[PBEsol] rutile PtO2 (P42/mnm): crystal density = 11.53 g/cm3, average nearest-neighbour interatomic distance = 1.979 Å, lattice constant a = 4.519 Å, lattice constant c = 3.204 Å, ⟨d⟩ from the Pt site to its 6 NNs = 2.001 Å; vs lab value: a = 4.485, c = 3.13 Å (powder); PtO2 (P-3m1): density 10.2 g/cm³
[PBEsol] TaMoC2 (P-6m2): crystal density = 11.67 g/cm3, average nearest-neighbour interatomic distance = 2.199 Å, lattice constant a = 2.951 Å, lattice constant c = 5.677 Å, ⟨d⟩ from the Mo site to its 6 NNs = 2.181 Å
[PBEsol] CuTiS2 (P-3m1): crystal density = 4.988 g/cm3, average nearest-neighbour interatomic distance = 2.440 Å, lattice constant a = 3.413 Å, lattice constant c = 5.792 Å, ⟨d⟩ from the Cu site to its 6 NNs = 2.435 Å
[PBEsol] B2 ScZn (Pm-3m): crystal density = 5.085 g/cm3, average nearest-neighbour interatomic distance = 2.860 Å, lattice constant a = 3.303 Å, ⟨d⟩ from the Sc site to its 8 NNs = 2.860 Å; vs lab value: a = 3.35 Å (diffraction)
[PBEsol] BeWO4 (F-43m): crystal density = 3.546 g/cm3, average nearest-neighbour interatomic distance = 1.642 Å, lattice constant a = 7.836 Å, ⟨d⟩ from the W site to its 4 NNs = 1.778 Å
[PBEsol] rock salt YSe (Fm-3m, #225): crystal density = 6.051 g/cm3, average nearest-neighbour interatomic distance = 2.845 Å, lattice constant a = 5.691 Å, ⟨d⟩ from the Se site to its 6 NNs = 2.845 Å; vs lab value: a = 5.711 Å (NaCl type, 298 K)
[r2SCAN] α-Sn, (110) biaxial strain, ε = +0.75%: crystal density = 5.509 g/cm3, average nearest-neighbour interatomic distance = 2.850 Å, min. Sn–1NN distance = 2.850 Å, maximum first-shell Sn–neighbour separation r_max = 2.858 Å, strain component in the direction normal to (110) = -0.470 %; vs lab value: unstrained Sn (gray, cubic, Fd-3m): density 5.769 g/cm³ (298 K)
[PBEsol] ordered Sc0.5Al0.5N (P-4m2, #115): crystal density = 3.372 g/cm3, average nearest-neighbour interatomic distance = 1.967 Å, lattice constant a = 3.254 Å, lattice constant c = 4.649 Å, ⟨d⟩ from the Sc site to its 4 NNs = 2.071 Å
[PBEsol] cubic antiperovskite Ca3NSb, +1.6% axial strain in the [001] direction: crystal density = 3.795 g/cm3, average nearest-neighbour interatomic distance = 2.603 Å, min. Ca–1NN distance = 2.396 Å, maximum first-shell Ca–neighbour separation r_max = 2.440 Å, ⟨ε⊥⟩ = -0.255 %
[PBEsol] TiMoGe (R3m, #160): crystal density = 7.452 g/cm3, average nearest-neighbour interatomic distance = 2.622 Å, lattice constant a = 3.036 Å, lattice constant c = 18.13 Å, ⟨d⟩ from the Ge site to its 6 NNs = 2.698 Å
[r2SCAN] TiTaZrAl5 (P4/mmm, #123): crystal density = 5.646 g/cm3, average nearest-neighbour interatomic distance = 2.822 Å, lattice constant a = 3.992 Å, lattice constant c = 8.398 Å, ⟨d⟩ from the Zr site to its 12 NNs = 2.893 Å
[PBEsol] Li (Im-3m), +0.8% biaxial strain in the (001) plane: crystal density = 0.571 g/cm3, average nearest-neighbour interatomic distance = 2.971 Å, min. Li–1NN distance = 2.971 Å, maximum first-shell Li–neighbour separation r_max = 2.971 Å, strain component in the direction normal to (001) = -1.921 %; vs lab value: unstrained Li (bcc, Im-3m): density 0.533 g/cm³ (293 K)
[PBEsol] AgCuPt (F-43m, #216): crystal density = 12.53 g/cm3, average nearest-neighbour interatomic distance = 2.508 Å, lattice constant a = 5.792 Å, ⟨d⟩ from the Pt site to its 4 NNs = 2.508 Å
[PBEsol] TiRu2Cu (P4/mmm, #123): crystal density = 9.874 g/cm3, average nearest-neighbour interatomic distance = 2.582 Å, lattice constant a = 4.092 Å, lattice constant c = 3.149 Å, ⟨d⟩ from the Cu site to its 8 NNs = 2.582 Å
[PBEsol] Nb4CN3 (P4/mmm, #123): crystal density = 8.308 g/cm3, average nearest-neighbour interatomic distance = 2.191 Å, lattice constant a = 3.108 Å, lattice constant c = 8.808 Å, ⟨d⟩ from the Nb site to its 6 NNs = 2.199 Å
[PBEsol] CsAu (Pm-3m, #221), (110) biaxial strain, ε = +1.6%: crystal density = 7.495 g/cm3, average nearest-neighbour interatomic distance = 3.590 Å, min. Au–1NN distance = 3.590 Å, maximum first-shell Au–neighbour separation r_max = 3.652 Å, strain component in the direction normal to (110) = -0.991 %; vs lab value: unstrained CsAu (CsCl type, Pm-3m): density 7.065 g/cm³
[r2SCAN] WVC2 (P-4m2, #115): crystal density = 8.887 g/cm3, average nearest-neighbour interatomic distance = 1.980 Å, lattice constant a = 3.249 Å, lattice constant c = 4.581 Å, ⟨d⟩ from the V site to its 4 NNs = 1.972 Å
[PBEsol] Zn2STe (P3m1): crystal density = 5.138 g/cm3, average nearest-neighbour interatomic distance = 2.402 Å, lattice constant a = 4.039 Å, lattice constant c = 6.645 Å, ⟨d⟩ from the Zn site to its 4 NNs = 2.485 Å
[PBEsol] CdS (P63/mmc, #194): crystal density = 5.973 g/cm3, average nearest-neighbour interatomic distance = 2.719 Å, lattice constant a = 3.815 Å, lattice constant c = 6.374 Å, shortest distance between cadmium and a neighbouring atom = 2.719 Å; vs lab value: CdS (phase not stated): density 4.82 g/cm³ (single crystal, hexagonal, class 6mm)
[r2SCAN] CsS2 (I4/mmm, #139): crystal density = 3.071 g/cm3, average nearest-neighbour interatomic distance = 2.461 Å, lattice constant a = 4.925 Å, lattice constant c = 8.785 Å, avg. 1NN shell distance (S site) = 1.993 Å
[PBEsol] ZrNbC2 (P4/nmm, #129), superlattice with a 2 + 2 repeat: crystal density = 7.309 g/cm3, average nearest-neighbour interatomic distance = 2.231 Å, lattice constant a = 3.225 Å, lattice constant c = 9.092 Å, average bond length from Zr to its 6 closest atoms = 2.297 Å, average bond length from Nb to its 6 closest atoms = 2.259 Å
[PBEsol] TaNbAl2 (Fm-3m): crystal density = 8.318 g/cm3, average nearest-neighbour interatomic distance = 2.770 Å, lattice constant a = 6.397 Å, ⟨d⟩ from the Al site to its 8 NNs = 2.770 Å
[PBEsol] ordered InP0.5As0.5 (R-3m, #166): crystal density = 6.500 g/cm3, average nearest-neighbour interatomic distance = 2.756 Å, lattice constant a = 3.909 Å, lattice constant c = 19.43 Å, ⟨d⟩ from the In site to its 6 NNs = 2.778 Å
[PBEsol] Ru3Mo (Pm-3m, #221): crystal density = 11.99 g/cm3, average nearest-neighbour interatomic distance = 2.694 Å, lattice constant a = 3.809 Å, ⟨d⟩ from the Ru site to its 8 NNs = 2.694 Å
[PBEsol] wurtzite MgS (P63mc, #186): crystal density = 2.079 g/cm3, average nearest-neighbour interatomic distance = 2.444 Å, lattice constant a = 4.025 Å, lattice constant c = 6.416 Å, ⟨d⟩ from the Mg site to its 4 NNs = 2.446 Å; vs lab value: MgS (Fm-3m): density 2.68 g/cm³ (pycnometry)
[PBEsol] ordered Mo0.25W0.75 (Fm-3m, #225): crystal density = 17.20 g/cm3, average nearest-neighbour interatomic distance = 2.728 Å, lattice constant a = 6.300 Å, average bond length from Mo to its 8 closest atoms = 2.728 Å, average bond length from W to its 8 closest atoms = 2.728 Å
[PBEsol] ZrMoNb2N4 (P-6m2, #187): crystal density = 8.427 g/cm3, average nearest-neighbour interatomic distance = 2.177 Å, lattice constant a = 2.984 Å, lattice constant c = 10.97 Å, ⟨d⟩ from the Mo site to its 6 NNs = 2.170 Å
[PBEsol] AgTi3 (I4/mmm, #139): crystal density = 6.350 g/cm3, average nearest-neighbour interatomic distance = 2.779 Å, lattice constant a = 3.930 Å, lattice constant c = 8.516 Å, ⟨d⟩ from the Ti site to its 12 NNs = 2.858 Å
[r2SCAN] ordered Cd0.5Hg0.5Se (P-4m2, #115): crystal density = 6.674 g/cm3, average nearest-neighbour interatomic distance = 2.664 Å, lattice constant a = 4.365 Å, lattice constant c = 6.149 Å, ⟨d⟩ from the Hg site to its 4 NNs = 2.681 Å
[PBEsol] Nb3CN2 (I4/mmm, #139): crystal density = 8.250 g/cm3, average nearest-neighbour interatomic distance = 2.177 Å, lattice constant a = 3.114 Å, lattice constant c = 13.23 Å, ⟨d⟩ from the Nb site to its 6 NNs = 2.203 Å
[PBEsol] cubic Na2S, (001) biaxial strain, ε = -1%: crystal density = 1.917 g/cm3, average nearest-neighbour interatomic distance = 2.800 Å, min. S–1NN distance = 2.800 Å, maximum first-shell S–neighbour separation r_max = 2.800 Å, strain component in the direction normal to (001) = 0.614 %; vs lab value: unstrained Na2S (Fm-3m): density 1.856 g/cm³ (293 K)
[PBEsol] CuAu-ordered Ga0.5In0.5Sb: crystal density = 5.628 g/cm3, average nearest-neighbour interatomic distance = 2.707 Å, lattice constant a = 4.468 Å, lattice constant c = 6.326 Å, ⟨d⟩ from the In site to its 4 NNs = 2.801 Å